DFT results

| compound | symmetry | case | method | remark | result | expt. |
|---|---|---|---|---|---|---|
| Cs2HgPdBr6 | I4/mmm | - | HSEsol | - | computed direct gap E_g^dir 2.48 eV; D_calc 5.15 g/cm3; E_compound − E_competing phases 5 meV atom⁻¹ | - |
| RbLiBeF4 | I-4 | - | HSE06 hybrid DFT | - | computed direct gap E_g^dir 9.63 eV | - |
| CsRb2Bi | F-43m | - | HSE06 hybrid DFT | - | computed direct gap E_g^dir 0.92 eV | - |
| HfTi2O6 | P-31m | - | r2SCANh | - | computed direct gap E_g^dir 4.26 eV; D_calc 6.28 g/cm3; E_compound − E_competing phases 37 meV atom⁻¹ | - |
| Zn(OH)2·H2O | Pc | - | r2SCAN meta-GGA | - | computed direct gap E_g^dir 3.35 eV | - |
| ZnMnCrO4 | C2/c | - | HSE06 hybrid DFT | - | computed direct gap E_g^dir 2.81 eV | - |
| cubic perovskite KMgF3 | Pm-3m | - | DFT (PBE) | - | computed direct gap E_g^dir 7.28 eV | - |
| Cs2CaH2Cl2 | I4/mmm | - | HSE06 hybrid DFT | - | computed direct gap E_g^dir 5.19 eV; D_calc 3.09 g/cm3; E_compound − E_competing phases 74 meV atom⁻¹ | - |
| Rb4N5(N3)I2 | Amm2 | - | HSE06 hybrid DFT | - | computed direct gap E_g^dir 4.40 eV | - |
| H2Si2O3 (hydrogen silsesquioxane) | I213 | - | HSE06 hybrid DFT | - | computed direct gap E_g^dir 8.29 eV | - |
| Gd4P2Se3 | Immm | - | DFT (PBE) | - | computed direct gap E_g^dir 0.70 eV | - |
| BaMgF4 (barium magnesium fluoride) | Cmc21 | - | PBE0 | - | computed direct gap E_g^dir 9.99 eV; D_calc 4.45 g/cm3; E_compound − E_competing phases 2 meV atom⁻¹ | optical gap = 9.5 eV (absorption onset from transmission and excitation spectra), density = 4.5 g/cm³ |
| SO3I2Cl | P-1 | - | HSE06+D3 | - | computed direct gap E_g^dir 1.45 eV; E_compound − E_competing phases 51 meV atom⁻¹ | - |
| K2Cu2TiSe4 | P222 | - | HSE06 hybrid DFT | - | computed direct gap E_g^dir 2.19 eV | - |
| Cd3SnAs2Te2 | Pmc21 | - | HSE06 hybrid DFT | - | computed direct gap E_g^dir 0.48 eV | - |
| K2Ga3 | I4/mmm | - | HSE06 hybrid DFT | - | computed direct gap E_g^dir 0.88 eV | - |
| KBaTiNbO6 | R3m | - | r2SCAN meta-GGA | - | computed direct gap E_g^dir 2.63 eV | - |
| CsCoFeO4 | P63 | - | r2SCAN meta-GGA | - | computed direct gap E_g^dir 1.14 eV | - |
| Tl3VO4 (thallium(I) orthovanadate) | I-42m | - | HSE06 hybrid DFT | - | computed direct gap E_g^dir 2.64 eV | - |
| ZrO2 (zirconia) | P4/n | - | HSE06 hybrid DFT | - | computed direct gap E_g^dir 5.18 eV | ZrO2 (monoclinic, P21/c): smallest direct gap = 5.3 eV (electron energy loss spectroscopy) |
| V2F5 | P-1 | - | r2SCAN+U | - | computed direct gap E_g^dir 0.30 eV | - |
| KAgFe2Te4 | P2 | - | HSE06 hybrid DFT | - | computed direct gap E_g^dir 1.21 eV | - |
| TlCdVO4 | R3 | - | HSE06 hybrid DFT | - | computed direct gap E_g^dir 4.52 eV | - |
| HoO(OH) (holmium oxyhydroxide) | R3m | - | HSE06 hybrid DFT | 4f levels left out | computed direct gap E_g^dir 6.62 eV | - |
| PbBiSe2Br | C2/m | - | HSE06 hybrid DFT | - | computed direct gap E_g^dir 1.64 eV | - |
| CsK4CuSb2 | R-3m | non-spin-polarized | r2SCAN+rVV10 | - | computed direct gap E_g^dir 1.70 eV | - |
| MnS (manganese sulfide) | P63/mmc | - | HSE06 hybrid DFT | - | computed direct gap E_g^dir 2.89 eV | - |
| orthorhombic vanadium(III) phosphate | Cmcm | - | r2SCAN meta-GGA | - | computed direct gap E_g^dir 0.82 eV | - |
| KZnMoF6 | Pmma | - | r2SCAN meta-GGA | - | computed direct gap E_g^dir 2.71 eV | - |
| BaZnOS (barium zinc oxysulfide) | Cmcm | - | r2SCANh | - | computed direct gap E_g^dir 3.70 eV; D_calc 5.35 g/cm3; E_compound − E_competing phases -12 meV atom⁻¹ | - |
| ordered MnSe0.5S0.5 | Pmmn | - | r2SCAN+rVV10 | - | computed direct gap E_g^dir 0.99 eV | - |
| RbNi2O4 | R-3m | - | r2SCAN+U | - | computed direct gap E_g^dir 0.35 eV | - |